Calculated properties

| compound | symmetry | case | theory | remark | result | experiment |
|---|---|---|---|---|---|---|
| BiSbSe2Te | P-1 | - | r²SCAN+D3(BJ) | - | length of lattice vector a 4.168 angstrom; lattice constant b 7.247 angstrom; lattice parameter c 10.27 angstrom | - |
| SnPdLu | P31m | - | r2SCAN | - | length of lattice vector a 7.503 angstrom; lattice parameter c 3.840 angstrom | - |
| NiPtMoV | Pmmm | - | r2SCAN | - | length of lattice vector a 3.609 angstrom; lattice constant b 3.765 angstrom; lattice parameter c 3.955 angstrom | - |
| double perovskite InSr2SbO6 | - | - | r2SCAN | - | length of lattice vector a 5.736 angstrom; lattice constant b 5.754 angstrom; lattice parameter c 9.926 angstrom; lattice angle β of the conventional cell 125.2 degrees | - |
| SnPtLa | P31m | Sb dopant on a Sn site (Sb_Sn), 1 out of 9 | r2SCAN | - | length of lattice vector a 7.715 angstrom; lattice parameter c 4.203 angstrom; mean distance between the dopant and its 12 nearest neighbours 3.264 angstrom; relative change in mean atomic volume 0.438 % | - |
| ZnSc2O4 | R3m | Al dopant on a Sc site (Al_Sc) (4-fold site), 1 out of 8 | r2SCAN | - | length of lattice vector a 6.180 angstrom; lattice parameter c 14.65 angstrom; mean distance between the dopant and its 4 nearest neighbours 1.833 angstrom; relative change in mean atomic volume -2.638 % | - |
| orthorhombic VGdO3 | - | - | PBEsol | not the ground state | length of lattice vector a 5.577 angstrom; lattice constant b 7.585 angstrom; lattice parameter c 5.269 angstrom; crystallographic density Dx 7.635 g/cc; mean NN distance 2.040 angstrom; closest atom–atom distance 1.976 angstrom | a = 5.604 Å (X-ray diffraction, on the paper's own axes), density = 7.41 g/cm³ (perovskite, from unit-cell volume) |
| ordered Mg0.375Cd0.125Zn0.5O | C2 | Ni dopant on a Zn site (Ni_Zn) (site 1 of 3), 1 out of 8 | r2SCAN | - | length of lattice vector a 7.756 angstrom; lattice constant b 7.919 angstrom; lattice parameter c 6.660 angstrom; mean distance between the dopant and its 4 nearest neighbours 1.985 angstrom; relative change in mean atomic volume -0.326 % | - |
| ScZr2P | Cmcm | - | r2SCAN | - | length of lattice vector a 3.571 angstrom; lattice constant b 10.60 angstrom; lattice parameter c 8.496 angstrom | - |
| Hf5ZrVN7 | R3m | C substituting for N (site 5 of 7), 14.3% C | PBEsol | not the ground state; doubtful | length of lattice vector a 3.173 angstrom; lattice parameter c 53.81 angstrom; mean distance between the dopant and its 6 nearest neighbours 2.265 angstrom; relative change in mean atomic volume 1.116 % | - |
| β-TaNO | P2_1/c | Co dopant on a Ta site (Co_Ta), 1 out of 8 | HSE06 | - | length of lattice vector a 4.985 angstrom; lattice constant b 4.964 angstrom; lattice parameter c 5.124 angstrom; mean distance between the dopant and its 7 nearest neighbours 2.009 angstrom; relative change in mean atomic volume -1.904 % | - |
| BiGaMg2O6 | R3 | - | r2SCAN | - | length of lattice vector a 5.213 angstrom; lattice parameter c 13.95 angstrom | - |
| distrontium stannate | Cmce | P dopant on a Sn site (P_Sn), with 16.7% phosphorus | r2SCAN | - | length of lattice vector a 5.665 angstrom; lattice constant b 12.55 angstrom; lattice parameter c 5.731 angstrom; mean distance between the dopant and its 6 nearest neighbours 1.778 angstrom; relative change in mean atomic volume -2.098 % | - |
| hafnium(IV) silicate | I4_1/amd | Zn dopant on a Si site (Zn_Si), 1 out of 8 | r2SCAN | - | length of lattice vector a 6.595 angstrom; lattice parameter c 6.038 angstrom; mean distance between the dopant and its 4 nearest neighbours 1.821 angstrom; relative change in mean atomic volume 1.517 % | - |
| ordered Cs0.5Na0.5C | Pbcm | - | r2SCAN | - | length of lattice vector a 8.320 angstrom; lattice constant b 6.895 angstrom; lattice parameter c 6.520 angstrom | - |
| IrY4Mg3 | P4/mmm | Ca dopant on an Y site (Ca_Y) (14-fold site), 1 out of 16 | r2SCAN | - | length of lattice vector a 3.587 angstrom; lattice parameter c 15.98 angstrom; mean distance between the dopant and its 14 nearest neighbours 3.539 angstrom; relative change in mean atomic volume 0.928 % | - |
| Zr10Mo10BC14 | P1 | - | r2SCAN | - | length of lattice vector a 7.316 angstrom; lattice constant b 8.093 angstrom; lattice parameter c 8.450 angstrom | - |
| δ-Pd2Al3 | P-3m1 | Ge substituting for Pd, 8.33% Ge | r2SCAN | - | length of lattice vector a 4.245 angstrom; lattice parameter c 5.144 angstrom; mean distance between the dopant and its 11 nearest neighbours 2.768 angstrom; relative change in mean atomic volume 1.006 % | - |
| HgSnCs2Br6 | Fm-3m | In dopant on a Sn site (In_Sn), 1 out of 4 | r2SCAN | doubtful: the k-mesh, or the interpolation on it, may be too coarse | length of lattice vector a 11.35 angstrom | - |
| YZr2Pt9 | P4/mmm | - | r2SCAN | - | length of lattice vector a 4.047 angstrom; lattice parameter c 12.13 angstrom | - |
| ordered Sn0.4375Ge0.125Si0.4375 | P2 | Bi dopant on a Sn site (Bi_Sn) (site 4 of 5), 1 out of 14 | r2SCAN | - | length of lattice vector a 5.981 angstrom; lattice constant b 6.017 angstrom; lattice parameter c 11.92 angstrom; mean distance between the dopant and its 4 nearest neighbours 2.710 angstrom; relative change in mean atomic volume 1.203 % | - |
| TaNi6In | P4/mmm | Ag substituting for Ni (next to 2 In, 8 Ni and 2 Ta), 1 in 24 | r2SCAN | - | length of lattice vector a 3.675 angstrom; lattice parameter c 7.396 angstrom; mean distance between the dopant and its 12 nearest neighbours 2.665 angstrom; relative change in mean atomic volume 1.828 % | - |
| Y9In3N2 | P-3m1 | Pb substituting for In (site 2 of 2), 1 in 6 | r2SCAN | - | length of lattice vector a 6.843 angstrom; lattice parameter c 8.401 angstrom; mean distance between the dopant and its 12 nearest neighbours 3.434 angstrom; relative change in mean atomic volume 0.117 % | - |
| SrTe3 | P-42_1m | Br dopant on a Te site (Br_Te) (4-fold site), 1 out of 24 | PBEsol | - | length of lattice vector a 7.760 angstrom; lattice parameter c 4.199 angstrom; mean distance between the dopant and its 4 nearest neighbours 3.437 angstrom; relative change in mean atomic volume 1.191 % | - |
| Al2PtRhLa | P4/nmm | - | r2SCAN | - | length of lattice vector a 4.362 angstrom; lattice parameter c 10.03 angstrom | - |
| rhombohedral double perovskite TaBiBa2O6 | - | Se dopant on a Ta site (Se_Ta), 1 out of 4 | r2SCAN | - | length of lattice vector a 6.090 angstrom; lattice parameter c 14.78 angstrom; mean distance between the dopant and its 6 nearest neighbours 2.034 angstrom; relative change in mean atomic volume 0.175 % | - |
| Cu2ZnSnSe4 | I-42m | C substituting for Se, 1 in 16 | r2SCAN | - | length of lattice vector a 5.591 angstrom; lattice parameter c 11.43 angstrom; mean distance between the dopant and its 4 nearest neighbours 1.980 angstrom; relative change in mean atomic volume -3.370 % | - |
| Ag4TeO4S | P2_13 | Mo dopant on an Ag site (Mo_Ag) (3-fold site), 1 out of 16 | r2SCAN | - | length of lattice vector a 8.771 angstrom; mean distance between the dopant and its 3 nearest neighbours 2.258 angstrom; relative change in mean atomic volume 1.089 % | - |
| AgHg2TlS4 | I-42m | Sb substituting for Hg, 1 in 8 | r2SCAN | - | length of lattice vector a 5.956 angstrom; lattice parameter c 11.90 angstrom; mean distance between the dopant and its 4 nearest neighbours 2.659 angstrom; relative change in mean atomic volume 1.964 % | - |
| ordered Cd0.25Zn0.75Se | Cm | Al dopant on a Zn site (Al_Zn) (site 1 of 3), 1 out of 12 | r2SCAN | - | length of lattice vector a 15.17 angstrom; lattice constant b 4.101 angstrom; lattice parameter c 7.127 angstrom; mean distance between the dopant and its 4 nearest neighbours 2.439 angstrom; relative change in mean atomic volume 1.407 % | - |
| NiHfSi2 | P2_1/m | - | PBEsol | doubtful: the k-mesh, or the interpolation on it, may be too coarse | length of lattice vector a 3.617 angstrom; lattice constant b 3.785 angstrom | - |
| Cu2SiSe3 | Imm2 | - | r2SCAN | - | length of lattice vector a 3.885 angstrom; lattice constant b 11.55 angstrom; lattice parameter c 5.538 angstrom | - |